With revPBE, we obtain for trigonal CoNiPBr (space group #156) a computed bandgap of 0.0 eV.
With HSE06@PBE, we obtain for cubic In2Ge2O7 (indium germanate) (space group #227) (+1.2% strain applied along the [111] axis) a computed bandgap of 2.6 eV. Measurements on unstrained In2Ge2O7 (C2/m) find a band gap of 4.43 eV.
Calculations on tetragonal ordered Zn0.5Cd0.5Te (space group #122) with PBE+D3 yield a computed bandgap of 0.9 eV.
Calculations on anatase titania with rSCAN yield a computed bandgap of 2.7 eV. Measurements on it find a band gap of 3.4 eV.
Calculations on WVO4 (space group Pmma) (spins ferromagnetic) with HSE06 yield a computed bandgap of 0.0 eV.
With PBE+D3(BJ), we obtain for spinel Sn3N4 (space group Fd-3m) a computed bandgap of 0.2 eV. In experiments on it, the band gap is 1.6 eV (γ, spinel, direct, approximate).
With GFN1-xTB (tight binding), we obtain for hexagonal AlB5P6 (space group #189) (remark: doubtful: so small a gap may close between the k-points) a computed bandgap of 0.0 eV.
Calculations on In2Ga3N5 (space group R3m) with HSE06+D4 yield a computed bandgap of 1.2 eV. In the lab, In2Ga3N5 (alloy, P63mc) shows a band gap of 2.05 eV (film, optical transmission).
Calculations on hexagonal VReS2Te2 (space group #187) ((0001) plane strained biaxially by +3%, remaining dimensions unchanged) with PBE+D3(BJ) yield a computed bandgap of 0.0 eV.
With PW91, we obtain for a nanosheet of MoS2 (molybdenum disulphide) a computed bandgap of 1.6 eV.
With PBEsol, we obtain for cubic Zr3Ag (space group #221) a computed bandgap of 0.0 eV.
With PBE, we obtain for monoclinic ordered Hf0.5Ti0.5O2 (space group #11) ((010) plane strained biaxially by +2.4%, remaining dimensions unchanged) a computed bandgap of 3.2 eV. As measured, Hf0.5Ti0.5O2 (orthorhombic, Pbcn) has an optical gap of 3.42 eV (film, annealed, indirect allowed transition, XPS Hf:Ti 0.38:0.62, optical absorption).